As measured, unstrained CdGeP2 (chalcopyrite, I-42d) has a = 5.738, c = 10.765 Å (single crystal, X-ray diffraction) and a density of 4.48 g/cm³. HSE gives chalcopyrite CdGeP2 (I-42d) (under biaxial strain of +1.6% in the (110) plane) a lattice constant a of 5.779 Å, a lattice constant c of 11.01 Å, a density of 4.463 g/cm³, a mean distance to the nearest neighbour of 2.402 Å, a shortest distance from Ge to its first shell of neighbours of 2.344 Å and a longest distance from Ge to its first shell of neighbours of 2.357 Å.
HSE06+D3 gives C2Br3N (Cmc21) (P = 3 GPa) a lattice constant a of 7.000 Å, a lattice constant b of 7.108 Å, a lattice constant c of 9.954 Å, a density of 3.725 g/cm³ and a mean distance to the nearest neighbour of 1.588 Å.
r2SCAN+rVV10 predicts that SnAs4Se7 (P-3m1) has a lattice constant a of 3.840 Å, a lattice constant c of 22.16 Å, a density of 5.699 g/cm³ and a mean distance to the nearest neighbour of 2.704 Å.
r²SCAN predicts that Ti3Si5Ge (C2) (under uniaxial strain of -1.5% in the [100] direction) has a lattice constant a of 4.670 Å, a lattice constant b of 8.237 Å, a lattice constant c of 6.607 Å, a density of 4.661 g/cm³, a mean distance to the nearest neighbour of 2.564 Å and a shortest distance from Si to its first shell of neighbours of 2.539 Å.
r²SCAN predicts that Zr3NiO (Cmcm) (under uniaxial strain of +1% in the [100] direction) has a lattice constant a of 3.369 Å, a lattice constant b of 10.91 Å, a lattice constant c of 8.768 Å, a density of 7.181 g/cm³, a mean distance to the nearest neighbour of 2.371 Å and a shortest distance from Ni to its first shell of neighbours of 2.655 Å.
GGA-PBEsol predicts that Tl2Ni3Se4 (Fmmm) has a lattice constant a of 5.913 Å, a lattice constant b of 10.54 Å, a lattice constant c of 12.10 Å, a density of 7.937 g/cm³ and a mean distance to the nearest neighbour of 2.523 Å.
As measured, CClN (Pmmn) has a = 3.977, b = 5.684, c = 5.74 Å (diffraction, on the paper's own axes). HSE06+D3 predicts that CClN (Pmmn) (at 3 GPa) has a lattice constant a of 3.539 Å, a lattice constant b of 5.224 Å, a lattice constant c of 5.503 Å, a density of 2.007 g/cm³, a mean distance to the nearest neighbour of 1.303 Å and a shortest distance from N to its first shell of neighbours of 1.156 Å.
PBE+U predicts that CdCoRhO4 (Pnma) has a lattice constant a of 9.081 Å, a lattice constant b of 2.993 Å and a lattice constant c of 10.73 Å.